First-principles data

LaSc3Si3 (P2_1/c) | r2SCAN meta-GGA | volume: 21.1 Å³/atom
Cu4PdO5 (P42/m) | HSE06 hybrid DFT | volume: 11.2 Å³/atom
triphylite (LiFePO4) | r²SCAN+U | volume: 10.4 Å³/atom; vs experimental value: volume 10.41 Å³/atom (293 K, diffraction)
Ag2AlSn3Ge3 (P-3m1) | r2SCAN meta-GGA | volume: 25.0 Å³/atom
NiBTe3 (P-1) | r²SCAN+rVV10 | volume: 22.7 Å³/atom
Li3Tc4ON7 (P6_3mc) | r²SCANh | volume: 9.5 Å³/atom
Fe3Pd4Au (P4/mmm) | r2SCAN meta-GGA | volume: 14.4 Å³/atom
BaLaSbO5 (P2_1/c) | r2SCAN meta-GGA | volume: 15.3 Å³/atom
Ni3SnO5 (Pc) | r²SCAN+U+rVV10 | volume: 10.1 Å³/atom
CrB2 (R-3m) | r2SCAN meta-GGA | volume: 7.8 Å³/atom; vs experimental value: CrB2 (P6/mmm): volume 7.82 Å³/atom (diffraction)
InAlSn (Pmma) | r2SCAN meta-GGA | volume: 23.4 Å³/atom
Hf5Nb3 (Pmma) | r2SCAN meta-GGA | volume: 20.8 Å³/atom